DFT results

crystal, symmetry, case, functional, remark, result, experiment
orthorhombic In2Al3As5 (indium aluminum arsenide), Imm2, -, PBE+D3, -, electron effective mass m* 0.07 m0, -
AsSbBrCl2I3, -, two-dimensional crystal, PBE0@PBE, -, calculated bandgap 4.51 eV, -
scheelite lanthanum niobate, -, -, vdW-DF, -, calculated bandgap 3.94 eV, "LaNbO4 (monoclinic fergusonite, C2/c): band gap = 4.35 eV (powder, UV-vis diffuse reflectance)"
TaNbS2Se2, -, two-dimensional crystal, DFT (PBEsol), -, length of lattice vector a 3.379 angstrom; lattice parameter b 5.845 angstrom; separation of the outermost nuclei along the surface normal 3.404 angstrom, -
rhombohedral WSiC2(11-20) surface, R3m, film thickness 4.7 Å, DFT (PBE), -, density of states N(E) averaged over approximately E_F ± 0.2 eV 0.458 states/eV per atom, -
orthorhombic WMoGeSi3, Amm2, -, PET-OMat-S (machine-learned potential), -, lowest optical phonon frequency at Γ (imaginary shown as negative) 168.3 cm⁻¹, -
tetragonal Rb2TaNbO6 (rubidium tantalum niobium oxide), I4mm, -, SevenNet-l3i5+D3(BJ) (machine-learned potential), -, E_f -2.53 eV/atom, -
monoclinic Sc3Al2N5 (scandium aluminum nitride), C2/m, "neutral Al_Sc (site 1 of 2), 30-atom simulation cell, with respect to the elemental phases", DFT (PBE), doubtful: it includes the strain energy of another functional's geometry, formation energy 1.52 eV, -
trigonal CdZnO2 (cadmium zinc oxide), P3m1, "Ga_Zn, -0.75% biaxial strain in the (0001) plane (indexed on the ordered cell), 1 in 9", DFT-LDA, doubtful: it includes the strain energy of another functional's geometry, substitution energy -1.12 eV, -
rhombohedral Hf3Si3N8, R3, "neutral V_Si, 28-atom simulation cell, with respect to the elemental phases", PET-OMat-S (machine-learned potential), -, formation energy 6.64 eV, -
B32 LiZn, -, "Ga_Zn, 1 of 16 replaced", PET-MAD-S 1.6 (machine-learned potential), -, substitution energy -0.44 eV, -
trigonal RuZrTiN3 (ruthenium zirconium titanium nitride), P3m1, "S_N (next to 3 Ru and 3 Ti), with 8.33% sulfur", DFT (PBEsol), -, density of states N(E) averaged over approximately E_F ± 0.4 eV 0.334 states/eV per atom, -
NbAl, Cmmm, "(010) surface, 19.3 Å film", r2SCAN+rVV10, doubtful: it includes the strain energy of another functional's geometry, E_surf 2.03 J/m², -
zinc-blende indium arsenide(110) surface, -, film thickness 6.6 Å, DFT (PBE), -, conduction band minimum below the vacuum level 4.36 eV, "electron affinity = 4.9 eV (single crystal, (110) face, photoelectric threshold minus gap)"
monoclinic TiV2TaO8 (titanium vanadium tantalum oxide), Pm, -, MACE-MPA-0 (machine-learned potential), -, Debye temperature (elastic) 421.9 K, -
hexagonal TaW2N3 (tantalum tungsten nitride), P-6m2, -, DFT (PBE), -, length of lattice vector a 2.901 angstrom; c-axis lattice parameter 8.675 angstrom, -
B31 nickel monosilicide(001) surface, -, film thickness 5.6 Å, r2SCAN meta-GGA, doubtful: it includes the strain energy of another functional's geometry, E_surf 1.92 J/m², -
trigonal Co-Pd compound CoPd, P3m1, -, PBE+D2, -, density of states N(E) averaged over approximately E_F ± 0.4 eV 1.005 states/eV per atom; DOS spin polarization near E_F -65.84 %; largest local magnetic moment (spin contribution) 2.018 Bohr magnetons, "CoPd (phase not stated): ordered moment = 2 μB (for Co, neutron diffraction)"
orthorhombic SnSiO4, C222_1, "neutral H_i, supercell of 24 atoms", DFT (PBE), -, maximum change in position of a host atom 0.839 angstrom, -
MgS, -, "(001) film, about 10 Å thick, with Sn for the outermost Mg", HSE06@PBE, -, conduction band minimum below the vacuum level 3.43 eV, -
PdMg3, Pm-3m, -, SevenNet-0 (machine-learned potential), -, volume 18.4 A^3/atom, "PdMg3 (P63cm): volume = 19.39 Å³/atom (293 K, diffraction)"
tetragonal Mn3Fe3GaP (manganese iron gallium phosphide), P-4m2, -, DFT (PBEsol), -, volume 11.2 A^3/atom, -
tetragonal BaMg4Si3 (barium magnesium silicide), P4/mmm, -, DFT (PBE), -, density of states N(E) averaged over approximately E_F ± 0.4 eV 0.172 states/eV per atom, -
tetragonal HfTaC2 (hafnium tantalum carbide), P4/mmm, "(110) slab, film thickness 4.5 Å", DFT-LDA, -, density of states N(E) averaged over approximately E_F ± 0.2 eV 0.282 states/eV per atom, -